First-principles data

Q: What does SevenNet-l3i5 (machine-learned potential) give for α-Bi2O3 (P21/c)?
A: The volume is 17 A^3/atom.
In experiments on it, the volume is 16.51 Å³/atom (diffraction).

Task: estimate the LAK result for Ti4TaSiGe6 (P2).
Answer: volume 16 A^3/atom

Q: What does revPBE+D3 give for AlB3P4 (P-43m)?
A: The volume is 14 A^3/atom.

Q: What does GFN1-xTB (tight binding) give for β-elemental tin (I4_1/amd)?
A: The volume is 22 A^3/atom.
In experiments on Sn (I41/amd), the volume is 27.05 Å³/atom (diffraction).